{"formula": "VPdAs", "sg": "#129", "xc": "r²SCAN", "largest atomic moment [μB]": 1.85, "magnetisation [T]": 0.50, "size of the spin polarisation at Fermi level [%]": 89, "lead of parallel spins over the best other order [meV per magnetic atom]": 21}
{"formula": "LiCaI3", "sg": "#161", "xc": "HSE", "calculated least direct gap [eV]": 5.24}
{"formula": "CuNi2TeO6", "sg": "#1", "xc": "r²SCAN", "remark": "the magnetic order is undecided", "largest atomic moment [μB]": 1.63, "magnetisation [T]": 0.00}
{"formula": "BiAs3", "sg": "#166", "xc": "r2SCAN+rVV10", "net moment [μB per atom]": 0.0}
{"formula": "PN3S2Cl2F2", "sg": "#1", "xc": "r2SCAN+D4", "density [g/cm³]": 2.15}
{"formula": "K2NaInP2", "sg": "#72", "xc": "r2SCAN+rVV10", "energy given off on taking up O2 [eV per molecule]": 8.32, "mass that the first step takes up as O2 [%]": 13.2}
{"formula": "CsAgCl2", "sg": "#127", "xc": "GGA-PBEsol", "volume [Å³ per atom]": 33, "observed": "CsAgCl2 (Cmcm): volume = 29.84 Å³/atom (diffraction)"}
{"formula": "TmPt2In", "sg": "#225", "xc": "GGA-PBE", "energy of formation [eV per atom]": -0.9}
{"formula": "LiCu5Si2", "sg": "#38", "xc": "r²SCAN", "volume [Å³ per atom]": 12}
{"formula": "CsTl4F5", "sg": "#139", "xc": "GGA-PBE", "volume [Å³ per atom]": 25}
{"formula": "BaAu2Se2", "sg": "C2/c", "xc": "r2SCAN+rVV10", "calculated band gap [eV]": 1.7}
{"formula": "CsLiMoO4", "sg": "Cc", "xc": "r2SCANh", "net moment [μB per atom]": 0.0}
{"formula": "YWO4Cl", "sg": "#12", "xc": "HSE", "calculated least direct gap [eV]": 4.91}
{"formula": "Na2Bi2Fe3F17", "sg": "#2", "xc": "r2SCAN+rVV10", "bulk modulus [GPa]": 38}
{"formula": "KNiO2", "sg": "#152", "xc": "r2SCAN+U", "density [g/cm³]": 3.56}
{"formula": "LiCr2F6", "sg": "#7", "xc": "r2SCAN+U", "spin polarisation of a current along its best direction [%]": 0.0, "largest altermagnetic splitting [eV]": 0.00, "mean altermagnetic splitting [eV]": 0.000, "lead of the best altermagnetic order over the best other [meV per magnetic atom]": -5.6}